## hexagonal zinc sulphide
DFT-PBEsol results
lowest optical phonon frequency at Γ (imaginary shown as negative): 69.06 cm⁻¹
mean electronic dielectric constant ε$_∞$: 5.991
long-wavelength index of refraction (isotropic average): 2.448
n$_e$ − n$_o$: 0.026
expt.: ZnS (cubic, F-43m): electronic permittivity = 5.1 (298 K); ZnS (phase not stated): refractive index = 2.26 (below the gap); ZnS (wurtzite, P63mc): size of the birefringence = 0.004 (single crystal, at 1400 nm)

## B1 indium nitride
rev-vdW-DF2 results
V/N: 13 Å^3/atom
expt.: InN (P63mc): volume = 15.39 Å³/atom (diffraction)

## PbGe3 (P-4m2)
r2SCAN+rVV10 results
lowest optical phonon frequency at Γ (imaginary shown as negative): 45.30 cm⁻¹

## YAgSTe (Pmm2)
AM05 results
remark: doubtful: the gap is so narrow that the bands may be inverted
electron effective mass: 0.45 m0

## Zr$_2$GeSiTe$_8$ (Pmmm)
DFT-PBEsol results
V/N: 30 Å^3/atom

## Ge3Si3N8 (C2), -1.2% biaxial strain in the (010) plane
DFT-PBE results
a: 9.317 angstrom
length of lattice vector b: 6.771 angstrom
c-axis length: 6.541 angstrom
mass density: 4.668 g/cm³
mean nearest-neighbour distance: 1.766 angstrom
shortest Ge–X distance (X in the first shell): 1.842 angstrom

## Ga$_2$TeSe (P$\bar{6}$m2), ordering with P$\bar{6}$m2 symmetry, 5% of pairs unlike
vdW-DF-C09 results
remark: doubtful: it includes the strain energy of another functional's geometry
total energy minus that of the P$\bar{6}$m2 configuration in which 30% of pairs are unlike: -0.156 meV/atom

## CsNi$_2$F$_7$ (Cmmm)
PBE+U results
a: 6.376 angstrom
length of lattice vector b: 12.88 angstrom
c-axis length: 3.833 angstrom

## BST50 (P4/mmm), -1% [110] uniaxial strain
MACE-MPA-0 (machine-learned potential) results
V/N: 13 Å^3/atom

## BaPdZnAs$_2$ (C2/m)
revPBE results
density of states N(E) averaged over approximately E$_F$ ± 0.2 eV: 0.450 states/eV per atom

## Ge$_3$Sn$_3$C$_2$ (R3m)
PET-OMat-S (machine-learned potential) results
remark: without LO-TO splitting
highest Γ-point phonon frequency: 741 cm⁻¹

## GeSiO4 (P63)
MACE-MPA-0 (machine-learned potential) results
V/N: 17 Å^3/atom